[r2SCAN meta-GGA] VB (P21/m): average volume per atom = 9.0 Å^3/atom [experimental value: VB (Cmcm): volume 9.43 Å³/atom (diffraction)]
[DFT (PBEsol)] rocksalt InN (Fm-3m), Nb on the In site, 1 out of 16: electronic DOS in a window of about ±0.4 eV centered on the Fermi energy = 0.211 states/eV per atom